Ca2MgWO6 (P21/c): calculated and measured properties

Highest zone-center phonon (calculated without LO-TO splitting): expt.: 836 cm⁻¹ (powder, Raman) | calculated: r2SCAN meta-GGA 832 cm⁻¹; HSE06 hybrid DFT 850 cm⁻¹
Static dielectric constant: expt.: 18.37 (polycrystal, microwave dielectric measurement) | calculated: r2SCAN meta-GGA 19.2; HSE06 hybrid DFT 20.3
Volume: expt.: 11.60 Å³/atom (293 K, diffraction) | calculated: GGA-PBEsol 11.52 Å³/atom; r2SCAN+U 11.57 Å³/atom; r2SCAN+D3(BJ)-ATM 11.47 Å³/atom; HSE06 hybrid DFT 11.57 Å³/atom; MACE-MPA-0 (machine-learned potential) 12.09 Å³/atom; r2SCAN+rVV10 11.45 Å³/atom; CHGNet 0.3.0 (machine-learned potential) 12.05 Å³/atom; GGA-PBE 11.89 Å³/atom; r2SCAN meta-GGA 11.56 Å³/atom; SevenNet-l3i5 (machine-learned potential) 12.06 Å³/atom